We ran phonons alone in r²SCAN, at 300 K on Cd3 In3 Sc2 (space group Pmmm) and found that its r2SCAN electron mean free path at 300 K is 11.6 nm.
We ran Meep, on r²SCAN on B2 CoAl (space group Pm-3m) and found that its extinction ratio of the wire-grid polariser at a wavelength of 193 nm is 29.0 dB and its transmittance of the wire-grid polariser at a wavelength of 193 nm is 28 %.
When Ba2 O4 Pa1 (space group Pbam) is calculated with r2SCAN meta-GGA, the bulk elastic modulus is 88 GPa.
We ran r2SCAN meta-GGA on Ba1 P2 Pd2 (space group I4/mmm) and found that its bulk elastic modulus is 102 GPa.
We ran Boltzmann equation in r²SCAN+rVV10 on I1 La1 Tl1 (space group R-3m) and found that its Wigner coherence term as a fraction of the total lattice thermal conductivity at 300 K (r2SCAN, Boltzmann transport) is 3.37 %, its κph anisotropy ratio (max/min, 300 K, r2SCAN-BTE) is 4.98, its smallest principal value of the lattice thermal conductivity tensor at 300 K from r²SCAN with van der Waals interactions is 0.639 W m⁻¹ K⁻¹, its r2SCAN+vdW average phonon linewidth-to-frequency ratio at 300 K is 1.1 % and its average lattice thermal conductivity at 300 K from the Boltzmann transport equation with r2SCAN is 2.34 W m⁻¹ K⁻¹.
We ran r2SCAN meta-GGA on C1 Co1 O3 (space group R-3c) and found that its ΔEf is -1.38 eV atom⁻¹. Experimentally, it has a formation enthalpy of -722.7 kJ/mol (powder, 298 K, tabulated standard enthalpy of formation).
We ran r²SCAN+rVV10 on Hg2 Si1 Te4 (space group I-4) and found that its lattice thermal conductivity along the a axis at 300 K from the Boltzmann transport equation with r2SCAN is 1.30 W m⁻¹ K⁻¹, its b-axis lattice thermal conductivity at 300 K from the Boltzmann transport equation with r2SCAN is 1.30 W m⁻¹ K⁻¹, its c-axis lattice thermal conductivity at 300 K from the Boltzmann transport equation with r2SCAN is 0.88 W m⁻¹ K⁻¹, its Λ at κ_cum/κL = 0.5 (r2SCAN phonon BTE, 300 K) is 79.6 nm, its r2SCAN-BTE orientationally averaged lattice thermal conductivity at 300 K in the isotopically pure limit is 1.17 W m⁻¹ K⁻¹ and its τ_4ph⁻¹/τ_tot⁻¹ for heat-carrying modes (r2SCAN-BTE, T = 300 K) is 16.3 %.
We ran r²SCAN+rVV10 on Au3 Nb1(102) (space group P4/mmm) and found that its E_surf is 1.65 J m⁻².
When LaAsO3 (space group P21/m) is calculated with r2SCAN meta-GGA, the density is 6.13 g/cm³, the formation energy with respect to competing phases is -37 meV/atom and the energy of cohesion is 5.71 eV atom⁻¹.
We ran r2SCAN meta-GGA on Cu2 Mg3 Pt1 (space group P-3m1) and found that its total magnetic moment per atom is 0.00 μ_B/atom.
When ordered Mg0.25Zn0.75Te (space group I-42m) (temperature: 900, bands: hse06, doping: 19) is calculated with Boltzmann transport at a constant relaxation time (r²SCAN's bands fitted to HSE06's, with spin-orbit coupling), the thermoelectric power from the band structure alone for 10¹⁹ electrons/cm³ at 900 K is -234 μV/K, the conductivity effective mass m*c for 10¹⁹ cm⁻³ n-type doping at 900 K is 0.19 m0, the Nv*K* (n-type, 10¹⁹ cm⁻³, 900 K) is 1.1, the peak thermoelectric power factor (PF) for electrons at 900 K with a constant relaxation time of 10 fs is 29.9 μW/(cm K²), the maximum n-type power factor along the best axis at 900 K (τ = 10 fs) is 34.9 μW/(cm K²) and the peak σS² along the most favorable axis relative to σS² along the least favorable axis at equal n-type doping (900 K) is 1.7.
When CaTi4O9 (space group P4/n) is calculated with r2SCAN meta-GGA, the r2SCAN electronic dielectric constant is 4.12.